formula; space group; case; method; remark; total magnetic moment per atom [Bohr magnetons per atom]; experimental value
Rb2NaRuF6; Fm-3m; -; HSE; -; 0.10; -
AgCuF3; Pnma; (100) surface, 8.3 Å thick; HISS; doubtful; 0.20; -
ZnCo3Te4O12; P-1; -; r²SCAN+rVV10; not the ground state; 0.45; -
DyVO4; I41/a; (001) surface, 5.6 Å film; GGA-PBEsol; -; 0.83; -
IrCo5; Cm; -; HSE; -; 1.75; -
MoFeCo3; P1; -; r²SCAN+rVV10; -; 1.46; -
ZrTaNbMoS8; Pmm2; -; SCAN+rVV10; doubtful: a missing or small moment may come from starting with too little spin, or none; 0.00; -
Mn2AsSb; P-6m2; (11-20) surface, 5.6 Å film; r²SCAN; -; 1.90; -
ErCo2Ge2; I4/mmm; -; HSE12s; -; 0.60; saturation moment per atom = 1.6 μB (in a saturating field, in the basal plane, 1.85 K, SQUID magnetisation isotherm)
CoNi; Pnma; (001) surface, 9.9 Å thick; AM05; -; 1.21; -
Ru3Co2Ni2; Cm; (010) surface, 6.4 Å film; GGA-PBEsol; -; 0.42; -
Co5Pd3; P3m1; -; HSE; doubtful: the run may have ended in a false, metastable or unconverged electronic or spin state; 1.38; -
Zr3Mn3Ge2Si; -; (10-10) thin film, ~11 Å thick, indexed on the ordered crystal's axes; HSE; -; 0.98; -
AgAuCu2F12; C2; -; GGA-PBEsol; -; 0.00; -
RuCo2CuAl4; I4/mmm; (100) surface, 9.8 Å film; r²SCAN; -; 0.15; -
orthorhombic YNiO3; -; (001) surface, 7.7 Å thick; GGA-PBEsol; -; 0.20; -